Formula  Space group  System  Method  Remark  Result  measured
Cs2GeSe3  C2/m  -  r2SCAN  -  high-frequency dielectric constant ε_∞ (r2SCAN) 3.80  -
Sr2PbBi2Si3O12  P21/m  -  r2SCAN  -  computed energy gap 3.15 eV  -
GdLu2Al5O12  I41/acd  -  r²SCAN+U ΔSCF, scaled to measurement  -  estimated E_abs (Ce³⁺, lowest 4f→5d) 2.74 eV  -
CaPaSb2  I41/amd  (001) surface  r2SCAN  -  work function Φ 3.91 eV  -
calcite-type aluminum orthoborate  -  -  r²SCAN+rVV10  -  magnetic moment per atom 0.00 μB/atom  -
RhNb2O6  P42/mnm  (210) face  r2SCAN  -  surface energy 1.06 J/m2  -
Sr2Ca2Be3(SO4)F12  P-4m2  -  HSE06  -  computed E_g (direct) 8.46 eV  -
Mn3CoAs4  P-3m1  -  r2SCAN  -  shear modulus G 50 GPa; elastic modulus (E) 124 GPa  -
SnGeF8  C2/m  -  r²SCAN+rVV10  -  E_form -2.61 eV/atom  -
MgMo3F20  P-3  -  r²SCAN+U+rVV10  -  cell volume per atom 12.8 Å³/atom  -
Be6BN4  P-3m1  -  r2SCAN  -  crystallographic density D_x 2.65 g/cm³; cohesive energy per atom 5.23 eV/atom; N(E_F) 0.057 per eV per atom  -
Ca2PtSi3  Fmmm  (010) face  r2SCAN  -  work function Φ 1.90 eV  -
hcp Cd  P63/mmc  no spin  r2SCAN  -  cell volume per atom 22.1 Å³/atom  Cd (P63/mmc): volume = 21.59 Å³/atom (diffraction)
Al2Cr4O9  P-3c1  (01-11) face  r2SCAN  may be polar  surface energy 2.14 J/m2  -
ZrTaGa4  C2/m  -  r2SCAN  -  crystallographic density D_x 9.11 g/cm³; energy above the convex hull of competing phases 52 meV/atom; cohesive energy per atom 4.57 eV/atom; N(E_F) 0.25 per eV per atom  -
RhCuAl2  Fm-3m  (110) face  r²SCAN+rVV10  -  surface energy 1.71 J/m2  -
Ru7RhSi8  Pm-3m  -  r2SCAN  -  shear modulus G 125 GPa; elastic modulus (E) 326 GPa  -
Ba3SrSc2Nb2O11  P4/mmm  -  r2SCAN  -  E_form -3.27 eV/atom  -
Zn2TiSnN4  Pmn21  -  HSE06  -  computed energy gap 3.10 eV  -
Tm3Pt3Ga8  Immm  (011) face  r2SCAN  -  surface energy 1.33 J/m2  -
TaNiB  Cmcm  -  r2SCAN  -  bulk elastic modulus 273 GPa  -
CsTi27Mo6C30O6  P-31m  -  r2SCAN  -  magnetic moment per atom 0.00 μB/atom  -
Mn2AlO6  Pbcn  -  r2SCAN  -  magnetic moment per atom 0.56 μB/atom  -
Ca3PdN  Pm-3m  -  r2SCAN  -  magnetic moment per atom 0.00 μB/atom  -